At the r2SCANh level, Fr4AgBr3 (francium silver bromide) (space group Cmmm, no. 65) shows a cell volume per atom of 53 Å³/atom.
According to SevenNet-l3i5 (machine-learned potential), Sn3GeO8 (space group P-4m2, no. 115) (under 2.5 GPa pressure) has a cell volume per atom of 13 Å³/atom.
At the rMS-RPBEl level, SrCO3 (space group Imm2, no. 44) shows a cell volume per atom of 15 Å³/atom. In experiments on SrCO3 (Pnma), the volume is 12.84 Å³/atom (diffraction).
According to r²SCAN, V3Mo3Pd2 (space group R32) has a cell volume per atom of 15 Å³/atom.
At the r²SCAN level, δ′-Ti2N (space group I41/amd, no. 141) (under biaxial strain of -1% in the (100) plane) shows a cell volume per atom of 12 Å³/atom. In the lab, unstrained Ti2N (I41/amd) shows a volume of 12.58 Å³/atom (diffraction).
At the LDA level, Cu2O (space group Pn-3m) shows a cell volume per atom of 12 Å³/atom. When it is measured, the volume is 12.96 Å³/atom (diffraction).
According to PBEsol, Mg3RhGa2 (space group Immm) (-1% uniaxial strain along [100]) has a cell volume per atom of 18 Å³/atom.
According to HSE06, InGa2Al2Sb5 (indium gallium aluminum antimonide) (space group I-4m2, no. 119) has a cell volume per atom of 30 Å³/atom.
According to r²SCAN, BeAlSiP3 (space group Cc) has a cell volume per atom of 18 Å³/atom.
At the WC level, LaTaN2O (space group Pmc21) shows a cell volume per atom of 13 Å³/atom.
At the optB88-vdW level, AlAsSiSe (space group P3m1) (+2% uniaxial strain along [11-20]) shows a cell volume per atom of 25 Å³/atom.
According to HSE06, Zr2N (zirconium nitride) (space group R-3m, no. 166) has a cell volume per atom of 16 Å³/atom.
At the r²SCAN level, AlGaNP (space group P3m1, no. 156) (+4.5% uniaxial strain parallel to [0001]) shows a cell volume per atom of 16 Å³/atom.
At the PBEsol level, the Mn-Ru-Ni-Al compound MnRuNiAl (space group F-43m, no. 216) (+2.25% uniaxial strain parallel to [001]) shows a cell volume per atom of 12 Å³/atom.
At the MACE-MPA-0 (machine-learned potential) level, Al3InSb2As2 (space group Cm, no. 8) shows a cell volume per atom of 28 Å³/atom.
At the MACE-MPA-0 (machine-learned potential) level, the Hf-Zn compound HfZn3 (space group Pm-3m, no. 221) shows a cell volume per atom of 16 Å³/atom.